When Cs₄RbCuO₂Te in #123 is calculated with hybrid DFT (HSE06) (remark: without LO-TO splitting), the highest zone-center phonon frequency is 603 cm⁻¹.
When tellurantimony (Sb₂Te₃) (+0.8% uniaxial strain along [1-100]) is calculated with rVV10 (remark: without LO-TO splitting), the highest zone-center phonon frequency is 154 cm⁻¹. As measured, unstrained Sb2Te3 (rhombohedral, R-3m) has a highest zone-centre phonon of 165 cm⁻¹ (Raman spectroscopy).